orthorhombic O₄PbSi (#65) / rMS-RPBEl / average volume per atom: 11.1 Å³ per atom
tetragonal GeHfO₄ (#88), +2.4% axial strain in the [100] direction / PET-OMat-S (machine-learned potential) / average volume per atom: 10.6 Å³ per atom [measured: unstrained GeHfO4 (I41/a): volume = 10.34 Å³/atom (diffraction)]
cubic ordered Sn₀.₅Si₀.₅ (#216) / AFQMC / average volume per atom: 26.6 Å³ per atom
orthorhombic AgCuIn₄Sn₄ (#38) / PBEsol / average volume per atom: 23.3 Å³ per atom
orthorhombic SeTe₂ (#58) / PET-OMat-S+D3(BJ) (machine-learned potential) / average volume per atom: 30.1 Å³ per atom
monoclinic Hf₃S₅Se (#8) / rVV10 / average volume per atom: 23.3 Å³ per atom
tetragonal AuLi₅O₂Te (#123) / PBEsol / average volume per atom: 15.0 Å³ per atom
tetragonal Au₃CaTi₂ (#123) / HSE06 (remark: doubtful) / average volume per atom: 19.3 Å³ per atom